DFT results

Task: estimate the r2SCAN result for chalcopyrite CdSiAs2 in I-42d (+1% uniaxial strain along [001]).
Answer: volume 24.0 Å³ per atom

Task: estimate the r2SCAN result for HfZrPtCo in F-43m.
Answer: volume 17.5 Å³ per atom

Task: estimate the HSE12s result for Zr2TiMg3 in P4/mmm, No. 123.
Answer: volume 20.7 Å³ per atom

Task: estimate the SevenNet-0 (machine-learned potential) result for Pb3SnSeSTe2 in Cm.
Answer: volume 31.5 Å³ per atom

Q: What does PBEsol give for Mg2Pb2SnSe5 in I4/mmm, No. 139?
A: The volume is 25.2 Å³ per atom.

Q: What does HSE06 give for TaIr3 in Pmmn, No. 59?
A: The volume is 14.7 Å³ per atom.
In experiments on TaIr3 (Pm-3m), the volume is 14.70 Å³/atom (diffraction).

Task: estimate the OFR2 result for In2GaP2As in I4mm, No. 107.
Answer: volume 20.0 Å³ per atom

Q: What does r2SCAN give for Hg2Ge2Sb3P in C2?
A: The volume is 29.0 Å³ per atom.

Task: estimate the r2SCAN result for InBi in P4/mmm (at 1 GPa).
Answer: volume 29.2 Å³ per atom
As measured, InBi (P4/nmm) at ambient pressure has a volume of 29.88 Å³/atom (diffraction).

Q: What does MACE-MPA-0 (machine-learned potential) give for Al8AsPS4 in Amm2, No. 38?
A: The volume is 21.1 Å³ per atom.

Task: estimate the HSE06 result for SrMg2Au2Al2 in R-3m, No. 166.
Answer: volume 22.6 Å³ per atom

Q: What does MACE-MPA-0 (machine-learned potential) give for B1 ScP?
A: The volume is 18.7 Å³ per atom.
In experiments on ScP (Fm-3m), the volume is 18.74 Å³/atom (diffraction).

Task: estimate the rVV10 result for Ni2Se in Cmcm, No. 63 (+2% uniaxial deformation along [001]).
Answer: volume 16.1 Å³ per atom

Task: estimate the PET-OMat-S (machine-learned potential) result for HgSnBi2 in Pm-3m, No. 221.
Answer: volume 29.6 Å³ per atom

Q: What does SevenNet-l3i5 (machine-learned potential) give for Pd4Cu3Sn2 in C2/m, No. 12?
A: The volume is 15.4 Å³ per atom.

Task: estimate the PET-OMAD-S (machine-learned potential) result for Cu2SiSe3 in Cmc2_1, No. 36.
Answer: volume 20.3 Å³ per atom

Task: estimate the PBEsol result for YZrCo2 in P4/mmm, No. 123.
Answer: volume 16.7 Å³ per atom

Task: estimate the GFN1-xTB (tight binding) result for TiRu7 in Fm-3m.
Answer: volume 14.2 Å³ per atom

Q: What does PBEsol give for Zn2Fe3Ge in R-3m, No. 166 (parallel magnetic moments)?
A: The volume is 12.8 Å³ per atom.

Task: estimate the MACE-MPA-0 (machine-learned potential) result for Ca2TcO4 in I4/mmm.
Answer: volume 12.9 Å³ per atom

Q: What does PBEsol give for BaTeF6 in C2/m, No. 12?
A: The volume is 25.6 Å³ per atom.
Experimentally, BaTeF6 (Fdd2) has a volume of 16.11 Å³/atom (diffraction).

Task: estimate the PET-OMat-S (machine-learned potential) result for Zn3InAlSe6 in R3, No. 146.
Answer: volume 25.6 Å³ per atom

Task: estimate the HSE06 result for La2PdPtGa4Al8 in I4/mmm, No. 139.
Answer: volume 18.9 Å³ per atom

Task: estimate the PET-OMat-S (machine-learned potential) result for Cs2TiClBr5 in I4mm.
Answer: volume 37.1 Å³ per atom

Q: What does HSE06 give for Cs2Rb2HgSb2 in R-3m (+1% biaxial strain in the (0001) plane)?
A: The volume is 54.4 Å³ per atom.

Q: What does MS0 give for In3AlP2Sb2 in P3m1, No. 156?
A: The volume is 28.6 Å³ per atom.

Task: estimate the PBEsol+SOC result for wurtzite ZnPo.
Answer: volume 31.5 Å³ per atom
Measurements on ZnPo (F-43m) find a volume of 31.39 Å³/atom (diffraction).

Q: What does r2SCAN give for Mn2Ti3GaS8 in R-3m (remark: not the ground state; doubtful)?
A: The volume is 19.3 Å³ per atom.

Task: estimate the PBEsol result for V4MnIr5 in P4/mmm, No. 123.
Answer: volume 13.3 Å³ per atom

Task: estimate the PBEsol result for Ba2Cu2BiSbF2 in P4mm.
Answer: volume 22.6 Å³ per atom

Task: estimate the PBEsol result for calcite-type MnCO3 (+1% uniaxial deformation along [0001]).
Answer: volume 10.1 Å³ per atom
In the lab, unstrained MnCO3 (R-3c) shows a volume of 10.29 Å³/atom (295 K, diffraction).

Task: estimate the SOGGA11 result for MgZrS2 in P63/mmc.
Answer: volume 17.6 Å³ per atom